Simulation summary

formula & space group & system & method & remark & result & lab value \\
\hline
ScGa2Al3N6 & C2/m & (010) surface, 13.4 Å film & PBE0 & - & theoretical direct band gap 2.198 eV & - \\
KLaHf$_2$O$_6$ (100) surface & I$\bar{4}$2m & 11.4 Å film & PBE & - & theoretical band-gap energy 3.8 eV & - \\
NiCuAl & Imm2 & - & AM05 & - & DOS near E$_F$ (about ±0.4 eV) 0.427 states/eV per atom & - \\
LiTiO2 & I41/amd & (100) surface, 8.1 Å film & PBEsol & - & work function Φ 2.4 eV & - \\
ordered In$_{0.5}$Al$_{0.5}$Sb (11$\bar{2}$0) surface & R3m & 9.1 Å film & SCAN & doubtful: it includes the strain energy of another functional's geometry & surface formation energy 0.5 J m-2 & - \\
GaP (110) surface & - & 9.6 Å film & r2SCAN & - & conduction band minimum below the vacuum level 4.4 eV & electron affinity 3.45 eV (single crystal, (110) face, cleaved surface, approximate preliminary value, photoemission) \\
CdI2-type MgI$_2$ & - & 2D sheet, 3 layers & rVV10 & - & ionization energy 6.5 eV & - \\
MnP-type NiSi (100) surface & - & 10.2 Å film & PBE & - & DOS near E$_F$ (about ±0.2 eV) 0.417 states/eV per atom & - \\
In$_2$Al$_5$As$_7$ & I$\bar{4}$m2 & - & PBEsol & - & unit-cell parameter a 4.099 Å; c lattice constant 40.52 Å & - \\
ordered Sb$_2$S$_{2.5}$Se$_{0.5}$ & P1 & tin incorporated on the antimony sublattice (site 2 of 4), 1 in 12 & PBE+D3(BJ) & - & ΔE$_{sub}$ -0.2 eV & - \\
InSn & I$\bar{4}$m2 & - & PET-OMAD-S (machine-learned potential) & - & mean atomic volume 26 Å³ per atom & - \\
ordered Hf$_{0.5}$Ti$_{0.5}$O$_2$ & Pmma & - & r2SCAN & - & theoretical width of the largest electronic gap close to E$_F$ 2.499 eV; theoretical gap between the highest occupied and lowest unoccupied levels 2.499 eV & Hf0.5Ti0.5O2 (orthorhombic, Pbcn): optical gap 3.42 eV (nanostructure, nanocrystalline sputtered film, allowed indirect transition, optical transmission) \\
trigonal Te & P3121 & (10-11) surface, 12.6 Å film & PBE & - & mean nearest-neighbour (NN) spacing 2.863 Å; slab thickness between the outermost nuclei 9.990 Å; minimum atomic pair distance r$_{min}$ 2.787 Å & - \\
ordered Si$_{0.5}$Ge$_{0.5}$ & C2/m & neutral hydrogen at an interstitial site, 36-atom cell, Si-rich & LDA & doubtful: it includes the strain energy of another functional's geometry & formation energy 1.0 eV & - \\
WZ GaAs & - & germanium incorporated on the gallium sublattice, 1 in 24 & PET-OMat-S (machine-learned potential) & - & ΔE$_{sub}$ 0.9 eV & - \\
Ga$_2$AlP$_2$Sb & - & thin film exposing the (11$\bar{2}$0) face, about 8 Å thick (on the ordered crystal's own axes) & TPSS & - & conduction band minimum below the vacuum level 4.1 eV & - \\
SnPtSe$_4$ & C2/m & 2D sheet, 1 layer & PBE & - & ionization energy 5.4 eV & - \\
Rb2CaCdCl6 & P4/mmm & - & HSE06@PBE & - & theoretical band-gap energy 5.4 eV & - \\
HfC & P63/mmc & (0001) surface, 4.6 Å film & r2SCAN & - & surface formation energy 1.7 J m-2 & HfC (phase not stated): mean surface energy 2.13 J/m² (1723 K, multiphase equilibrium) \\
ZrTiNbN$_3$ (010) surface & Imm2 & 4.4 Å film & WC & - & DOS near E$_F$ (about ±0.2 eV) 0.469 states/eV per atom & - \\
Ge$_2$SiN$_4$ (010) surface & P2$_1$/m & 7.6 Å film & HSE06@PBE & - & conduction band minimum below the vacuum level 4.5 eV & - \\
GaAl2N3 & P63mc & - & PBE+D3(BJ) & - & theoretical width of the largest electronic gap close to E$_F$ 3.339 eV; theoretical gap between the highest occupied and lowest unoccupied levels 3.339 eV & GaAl2N3 (alloy, P63mc): band gap 4.87 eV (film, optical transmittance and reflectance) \\
NaReO4 & I41/a & N substituting for O, 12.5% N & mBJ & - & net spin magnetic moment per cell 1 μB; highest spin magnetic moment among all atomic sites 0.572 μB & - \\
Zr$_2$InC MAX phase & - & aluminum incorporated on the indium sublattice, 25% Al & PBE & - & DOS near E$_F$ (about ±0.4 eV) 0.350 states/eV per atom & - \\
KNaSe (110) surface & F$\bar{4}$3m & 12.9 Å film & r2SCAN & - & conduction band minimum below the vacuum level 1.8 eV & - \\
NaBeSb & P6$_3$/mmc & gallium incorporated on the beryllium sublattice, under -1.6% of biaxial strain in the (0001) plane, 1 in 8 & HSE06 & doubtful & theoretical width of the largest electronic gap close to E$_F$ 0.911 eV; net spin magnetic moment per cell 0.005 μB; highest spin magnetic moment among all atomic sites 0.000 μB & - \\
MgCd$_2$Zn$_3$O$_6$ & C2 & neutral vacant zinc site (site 1 of 2), 36-atom cell & PBE & - & net spin magnetic moment per cell 1.946 μB; highest spin magnetic moment among all atomic sites 0.238 μB & - \\
ordered Ta$_{0.5}$Nb$_{0.5}$C & C2/m & - & PBE & - & DOS near E$_F$ (about ±0.4 eV) 0.332 states/eV per atom & - \\
Sr$_2$MnO$_4$ & I4/mmm & neutral vacant manganese site, 28-atom cell & LDA+U & - & net spin magnetic moment per cell 1.001 μB; highest spin magnetic moment among all atomic sites 2.855 μB & - \\
AgBiS (010) surface & Pnma & 4.4 Å film & HSEsol & - & theoretical band-gap energy 0.9 eV & - \\
Zr$_4$AgCu (100) surface & C2/m & 11.4 Å film & PBEsol & - & mean nearest-neighbour (NN) spacing 2.825 Å; slab thickness between the outermost nuclei 9.252 Å; minimum atomic pair distance r$_{min}$ 2.750 Å & - \\
TaWS$_4$ & P$\bar{6}$m2 & lanthanum incorporated on the tantalum sublattice, 1 in 4 & optB86b-vdW & doubtful: it includes the strain energy of another functional's geometry & ΔE$_{sub}$ 2.1 eV & - \\